Computed values

Compound	Space group	Case	Theory	Remark	Result	measured
gamma′-Ni3Al	-	-	r2SCAN0	-	volume 10.9 Å³ per atom	-
Zn2GeO4	R-3	on the r2SCAN structure	B3LYP	-	theoretical band gap 4.33 eV	band gap 4.68 eV
spinel CdFe2O4	Fd-3m	-	r2SCAN+D3	-	formation energy -1.53 eV per atom	formation enthalpy -1065 kJ/mol (298 K)
CsSc(SeO3)2	Pnma	-	BLYP	it relaxed far from the starting structure	volume 19.4 Å³ per atom	volume 17.12 Å³/atom (298 K, diffraction)
Cr23C6	Fm-3m	-	r2SCAN	-	spin moment of Cr 2.40 μB	-
A15 V3Ir	Pm-3n	-	HSEsol	-	lattice constant a 4.697 Å	a = 4.786 Å (Cr3Si type)
K3YF6	P21/c	-	vdW-DF-cx	-	volume 18.9 Å³ per atom	-
full-Heusler Ru2VGe	-	-	vdW-DF-cx	in its own antiferromagnetic order	magnetic moment 0.00 μB per atom	-
orthoferrite SmFeO3	Pnma	-	PBEsol	4f levels left out	theoretical band gap 0.40 eV	optical gap 2.06 eV
greenockite (CdS)	-	-	BEEF-vdW	-	lattice constant a 4.224 Å; lattice constant c 6.879 Å	a = 4.135, c = 6.749 Å (wurtzite, from (10-10) surface unit mesh, LEED intensity analysis)
Cu6Sn5	C2/c	-	PBE+D3	-	formation energy -0.01 eV per atom	formation enthalpy -0.07293 eV/atom (η', 298 K)
Ta4AlC3	P63/mmc	-	PBE+D3	-	formation energy -0.55 eV per atom	-